- hexagonal La2O3 (P-3m1, No. 164), (0001) in-plane biaxial strain of +3%: GW (G0W0@PBE) computed smallest direct gap 5.219 eV; vs experimental value: La2O3 (C-form, Ia-3): optical gap = 5.6 eV (film, onset of strong absorption, UV absorption edge)
- BaCaPI (Pmm2): PBEsol+D3(BJ) (remark: doubtful) hole mass (harmonic mean over directions) 1.092 m_e
- GaSb (I-4m2, No. 119), P = 0.5 GPa: LAK density of states within about 0.2 eV of the Fermi level 0.343 states/eV per atom, mean Fermi velocity 13.17 10⁵ m/s
- ordered Si0.5Ge0.5 (Cm, No. 8), (001) in-plane biaxial strain of +0.8%: DFT-PBE energy relative to the unstrained cell 1.534 meV/atom, mean in-plane stress, positive in tension 1.391 GPa
- Mg2SnGeN4 (Pc), -2% uniaxial strain along [001]: DFT-PBEsol lattice constant a 5.312 Å, lattice constant b 5.748 Å, lattice constant c 8.411 Å, density 4.833 g/cm³, mean distance to the nearest neighbour 1.936 Å, shortest distance from Mg to its first shell of neighbours 2.037 Å
- δ′-NbN (P63/mmc): DFT-PBEsol lattice constant a 2.959 Å, lattice constant c 5.506 Å, density 8.505 g/cm³, mean distance to the nearest neighbour 2.194 Å; vs experimental value: a = 2.967, c = 5.547 Å (δ', anti-NiAs type); NbN (cubic, Fm-3m): density = 8.47 g/cm³ (298 K)
- WMoS2Te2 (P-6m2, No. 187): rev-vdW-DF2 formation energy -0.47 eV per atom
- YScAlInN4 (Cm), +2.4% uniaxial strain along [001], other dimensions held: rSCAN computed smallest direct gap 2.018 eV
- TaVO5 (P21/m, No. 11), (010) in-plane biaxial strain of +3%: DFT-HSE06 computed band gap 3.13 eV
- Al6PAs5 (Pm, No. 6), (001) in-plane biaxial strain of -4.5%: GFN1-xTB (tight binding) volume 20.3 Å³ per atom
- InPO3 (R3m, No. 160), -0.75% strain applied along the [11-20] axis: HSE06@PBE computed smallest direct gap 2.203 eV
- wurtzite CdTe (P63mc, No. 186): Stillinger-Weber (force field) (remark: without LO-TO splitting) highest zone-center phonon 204 cm⁻¹; vs experimental value: CdTe (F-43m): highest zone-centre phonon = 141 cm⁻¹ (Raman scattering)
- Ge2ZnO3 (C2/m, No. 12): DFT-r2SCAN computed band gap 2.28 eV
- Sn5MgO6 (P4mm, No. 99): r2SCAN+D3(BJ) electron effective mass 0.37 electron masses
- SnCdS2 (P4/mmm): DFT (LDA) elastic constant C33 168.7 GPa, elastic constant C44 22.83 GPa
- AgMoO3 (Pm-3m, No. 221): MACE-MPA-0 (machine-learned potential) volume 12.7 Å³ per atom
- SnGe3 (P-4m2), +2% uniaxial strain along [110]: GFN1-xTB (tight binding) energy relative to the unstrained cell 2.058 meV/atom, uniaxial stress, positive in tension 1.249 GPa
- ordered Sn0.5Si0.5O2 (P2, No. 3), [010] axis strained by +2%, remaining dimensions unchanged: DFT-PBEsol hole mass (harmonic mean over directions) 4.729 m_e, energy relative to the unstrained cell 0.325 meV/atom, uniaxial stress, positive in tension 0.826 GPa
- B2 TmMg: DFT (LDA) magnetic moment 0.57 μB per atom
- TiO (P63/mmc, No. 194): DFT-PBE (remark: doubtful: it includes the strain energy of another functional's geometry) energy relative to the C2/m structure 69.36 meV/atom
- ordered Hf0.25Ti0.75O2 (C222, No. 21), P = 16 GPa: PET-MAD-S 1.6 (machine-learned potential) volume 11.1 Å³ per atom
- ZrSiO4 (F-43m): SCAN electron effective mass 0.67 electron masses
- ordered Sn0.5Ge0.5O2 (Cmmm, No. 65), (001) in-plane biaxial strain of +1%: PET-MAD-S 1.6 (machine-learned potential) (remark: without LO-TO splitting) highest zone-center phonon 784 cm⁻¹
- orthorhombic-I HfO2: HSE06@PBE computed smallest direct gap 5.884 eV; vs experimental value: HfO2 (monoclinic, P21/c): smallest direct gap = 5.61 eV (powder, 300 K, diffuse reflectance)